DFT results

* GeBi₂S₄ (R3̄m), at 1.5 GPa: r2SCAN+rVV10 average volume per atom 23 Å3/atom
* Nb₄Rh₄Sn₃Sb (P4̄3m), biaxial ε_∥ = +1%, (111) plane: r2SCAN lowest zone-centre optic mode frequency (negative when imaginary) 70.58 cm^-1
* LaHfN₂ (R3̄m): PBEsol (remark: without LO-TO splitting) top zone-centre optical mode 565 cm^-1
* LiIBr₂ (P6₃/mmc), +1% [11̄00] uniaxial strain: TASK computed E_g 1.5 eV
* HfAg₂ (P4/nmm), at 5 GPa: TM DOS within ~0.2 eV of E_F 0.345 states/eV per atom
* Cs2RbRhF6 (R-3), +1.5% shear strain between [11-20] and [0001]: r2SCAN (remark: doubtful: this method may have relaxed the cell to another structure than the given one) static dielectric constant κ 7
* Nb5Ni (Cmmm): MACE-MPA-0 (machine-learned potential) average volume per atom 17 Å3/atom; vs measured: Nb5Ni (Fd-3m): volume = 16.44 Å³/atom (diffraction)
* Zr2VZn (P4/mmm), on the lattice of Ti2VZn: PBEsol phonon-limited basal-plane resistivity at room temperature 35.76 uOhm cm, c-axis ρ_e-ph at room temperature 57.60 uOhm cm, electron-phonon coupling parameter 1.054, electron mean free path λ (300 K) 2.002 nm
* Cd₅HgZn₂S₈ (P3m1): PET-OMAD-S (machine-learned potential) average volume per atom 23 Å3/atom
* RaS₂ (C2/c), biaxial ε_∥ = +0.8%, (001) plane: HISS lowest zone-centre optic mode frequency (negative when imaginary) 52.64 cm^-1
* Ga₂Se₂Te (I4₁md), -1% [001] uniaxial strain: HSE06 average volume per atom 29 Å3/atom; vs measured: unstrained Ga2Se2Te (I41md): volume = 28.26 Å³/atom (diffraction)
* SrLaPd₂As₂ (P3̄m1): vdW-DF3-opt2 average volume per atom 23 Å3/atom
* Ir₃Te₈ (R3̄): mBEEF DOS within ~0.4 eV of E_F 0.304 states/eV per atom
* Ni2AuAl (P4/mmm): HSE12s (remark: without LO-TO splitting) top zone-centre optical mode 267 cm^-1
* AlBN₂ (Pm), biaxial ε_∥ = +0.75%, (100) plane: HLE16 computed E_g 2.4 eV
* Ga₃AlP₂Sb₂ (Cmm2): SevenNet-0 (machine-learned potential) Voigt–Reuss–Hill shear modulus 20.63 GPa, E_VRH 55.15 GPa, VRH Poisson's ratio 0.337, Vickers hardness H_V from an empirical formula 3.115 GPa, polycrystalline longitudinal elastic wave velocity v_l 4.303 km s⁻¹, shear sound speed (polycrystalline) 2.135 km s⁻¹
* YHBrI (P6₃mc), +2% [0001] uniaxial strain: LDA computed E_g^dir 3.184 eV
* Ir₃Zn (Pmmm): HSE06 lowest zone-centre optic mode frequency (negative when imaginary) 128.0 cm^-1
* ScTi2Si2 (P4/mbm): r2SCAN crystallographic density D_x 4.030 g/cm^3, average distance from each atom to its closest neighbor 2.569 angstrom, a 6.923 angstrom, c lattice constant 3.385 angstrom, Ti-site bond length averaged over the 6 nearest neighbours 2.656 angstrom
* Nd₂BiO₂ (I4/mmm): PBEsol computed E_g 0.0 eV
* C40 CrSi2 (P6222), -2.4% uniaxial strain along [0001]: PBEsol (remark: without LO-TO splitting) top zone-centre optical mode 504 cm^-1; vs measured: CrSi2 (P6222): highest zone-centre phonon = 456 cm⁻¹ (the highest Raman-active mode, at 295 K, by Raman spectroscopy, on a single crystal)
* CaLaCuGa (F4̄3m): r2SCAN average volume per atom 25 Å3/atom
* zincblende magnesium telluride, uniaxial [110] strain of +2%, laterally clamped: DSH computed E_g 3.6 eV; vs measured: unstrained MgTe (F-43m): band gap = 3.6 eV
* Sr₃BeN₂O (P4/mmm): HSE06 lowest zone-centre optic mode frequency (negative when imaginary) 81.29 cm^-1